Formula & Space group & experimental value & Method & Average volume per atom [Å3/atom] \\
\hline
Ruddlesden-Popper Sr2TiO4 & I4/mmm & volume = 13.58 Å³/atom (diffraction) & SCAN & 13.5 \\
cesium lutetium selenide CsLu$_7$Se$_{11}$ & Cmce & volume = 28.19 Å³/atom (293 K, diffraction) & RPBE & 30.3 \\
zinc-blende AsIn & F$\bar{4}$3m & volume = 27.79 Å³/atom (diffraction) & RPBE & 30.6 \\
L21 GeRu$_2$V & - & - & PBE+D3 & 13.2 \\
C14 Laves phase Fe$_2$Nb & - & - & PBE & 13.1 \\
Y-Cu compound YCu$_2$ & Imma & volume = 18.07 Å³/atom (diffraction) & rVV10 & 18.3 \\
antiferroelectric CKN & - & - & PBEsol & 22.2 \\
sodium cobalt oxide Na$_7$Co$_2$O$_6$ & C2/c & volume = 14.47 Å³/atom (diffraction) & r2SCAN & 13.9 \\
half-Heusler CdLiP & - & - & PBE & 19.1 \\
CsYCdSe3 & Cmcm & volume = 30.91 Å³/atom (153 K, diffraction) & MS2 & 31.7 \\
zirconium boride ZrB$_{12}$ & Fm$\bar{3}$m & volume = 7.82 Å³/atom (293 K, diffraction) & r²SCAN+D4 & 7.7 \\
α-MnMoO$_4$ & - & volume = 14.23 Å³/atom (diffraction) & RPBE & 15.2 \\